Calculated properties

compound, space group, case, method, remark, result, measured
Mn₂NdGe₂, I4/mmm, -, r²SCAN, -, bulk modulus 82 GPa, -
Co3C, Pnma, -, r²SCAN, -, shear modulus 70 GPa; Young's modulus 193 GPa, -
Ag₄TlK₃F₁₆, P422, -, r²SCAN, -, energy of formation -1.86 eV/atom, -
BiSbCl₈, P-1, -, HSE, -, theoretical least direct gap 3.06 eV, -
Ga₂Sc₂FeO₆N, P6₃mc, -, r2SCAN+U, -, volume 11.2 Å³/atom, -
FeTe₂ (iron ditelluride), C2/m, (100)-oriented surface, r2SCAN+rVV10, -, surface energy 0.54 J/m2, -
CuGaO(AsO4), Pnma, -, r2SCAN+U, -, energy of formation -1.50 eV/atom, -
CrZr₃Hf₁₂C₁₆, Im-3m, "double counting: fixed, bands: r2scan, kelvin: 600", r2SCAN+DMFT at 600 K with a fixed double counting, -, "magnetic ions' share of the states at the poorer edge of the gap by DMFT, taken as 0 if there is no gap or a wide band sets it 0.00 %", -
Ti₄Hf₃K₅Te₁₄, P-3m1, -, r²SCAN, -, energy of formation -1.03 eV/atom, -
WZn₃O₆, Pbca, -, r²SCAN, -, theoretical least direct gap 2.79 eV, -
Mn₂TiO₄ (manganese orthotitanate), P-3m1, -, r2SCAN+U, -, volume 12.5 Å³/atom, Mn2TiO4 (Fd-3m): volume = 11.67 Å³/atom (diffraction)
Al₄Co, Cmmm, -, r²SCAN, -, density 3.71 g/cm³; energy above competing phases 72 meV/atom; cohesive energy 4.05 eV/atom; states at Fermi level 0.20 per eV per atom, -
Os₄Tm₁₁, Fm-3m, -, r2SCAN+rVV10, 4f moments left out, net moment 0.00 μB/atom, -
Ag2InI5, C2, -, the RPA on the volume (on r2SCAN's orbitals), -, volume by the RPA 38.05 Å³ per atom, -
LaBaO₂, P-3m1, -, r²SCAN, -, energy of formation -2.96 eV/atom, -
MnMo₂B₄ (112), Immm, -, r²SCAN, -, surface energy 2.10 J/m2, -